{"formula": "COS", "sg": "R3m", "case": "+2% biaxial strain in the (10-10) plane", "xc": "r2SCAN+rVV10", "V/N [A^3/atom]": 20.4}
{"formula": "WMo3Te8", "sg": "Imm2, #44", "case": "-1.6% [100] uniaxial strain", "xc": "r2SCAN+rVV10", "V/N [A^3/atom]": 25.6}
{"formula": "μ-Co6Nb7", "case": "+1.5% [11-20] uniaxial strain", "xc": "r2SCAN meta-GGA", "V/N [A^3/atom]": 14.2}
{"formula": "Hf2LaMg3", "sg": "P4/mmm, #123", "xc": "SevenNet-l3i5 (machine-learned potential)", "V/N [A^3/atom]": 24.3}
{"formula": "Mg4SSe2Te", "sg": "C222, #21", "case": "P-4m2 configuration", "xc": "SevenNet-l3i5 (machine-learned potential)", "V/N [A^3/atom]": 27.6}
{"formula": "TaSe5", "sg": "Cmcm, #63", "case": "under 3 GPa pressure", "xc": "rVV10", "V/N [A^3/atom]": 23.6}
{"formula": "Ca2HFBr2", "sg": "P-4m2, #115", "xc": "HSE06 hybrid DFT", "V/N [A^3/atom]": 21.8}
{"formula": "Mo2SSe3", "sg": "Cm, #8", "case": "under 1 GPa pressure", "xc": "r2SCAN+rVV10", "V/N [A^3/atom]": 20.3}
{"formula": "InAlZnS2Te2", "sg": "C2, #5", "xc": "DFT (PBEsol)", "V/N [A^3/atom]": 26.7}
{"formula": "ZrMnO4", "sg": "P21/c", "xc": "r2SCAN meta-GGA", "V/N [A^3/atom]": 11.0}
{"formula": "B2 CoFe", "sg": "Pm-3m", "case": "+1.5% biaxial strain in the (110) plane", "experiment": "unstrained CoFe (Pm-3m): volume 11.66 Å³/atom (diffraction)", "xc": "PET-OMat-S (machine-learned potential)", "V/N [A^3/atom]": 11.7}
{"formula": "Ni9Co2Pt", "sg": "P4/mmm, #123", "case": "under 4 GPa pressure", "xc": "MS-B86bl", "V/N [A^3/atom]": 10.8}
{"formula": "WAlO4", "sg": "Cmmm", "experiment": "WAlO4 (C2/m): volume 9.78 Å³/atom (diffraction)", "xc": "DFT (PBEsol)", "V/N [A^3/atom]": 9.9}
{"formula": "Hf4NiP", "sg": "P4/mcc", "xc": "HSE06 hybrid DFT", "V/N [A^3/atom]": 17.9}
{"formula": "La3RuSn", "sg": "Pm-3m", "xc": "vdW-DF-cx", "V/N [A^3/atom]": 31.5}
{"formula": "SnPtS2Te2", "sg": "P2/m", "xc": "r2SCAN+D3(BJ)", "V/N [A^3/atom]": 25.7}
{"formula": "SnCdAg2Se2Te2", "sg": "Ama2, #40", "xc": "r2SCAN meta-GGA", "V/N [A^3/atom]": 31.2}
{"formula": "YPt2Ge2", "sg": "P4/nmm", "case": "at 9 GPa", "xc": "rev-vdW-DF2", "V/N [A^3/atom]": 17.6}
{"formula": "MoZnF6", "sg": "P4/mmm, #123", "case": "P4/mmm ordering, 67% unlike pairs", "xc": "DFT (PBEsol)", "V/N [A^3/atom]": 15.8}
{"formula": "HgZn2Te3", "sg": "P1, #1", "case": "-2.4% [001] uniaxial strain", "xc": "r2SCAN meta-GGA", "V/N [A^3/atom]": 27.6}
{"formula": "Al2TaTi3N2", "sg": "P-3m1, #164", "xc": "DFT (PBEsol)", "V/N [A^3/atom]": 13.1}
{"formula": "PdMoTe4", "sg": "Cm, #8", "xc": "rev-vdW-DF2", "V/N [A^3/atom]": 25.0}
{"formula": "Al3Ir2RuSc3", "sg": "P-62m, #189", "xc": "PET-OMAD-S (machine-learned potential)", "V/N [A^3/atom]": 16.3}
{"formula": "PdTiGe", "sg": "P-6m2, #187", "experiment": "PdTiGe (P-62m): volume 15.52 Å³/atom (293 K, diffraction)", "xc": "DFT-LDA", "V/N [A^3/atom]": 14.6}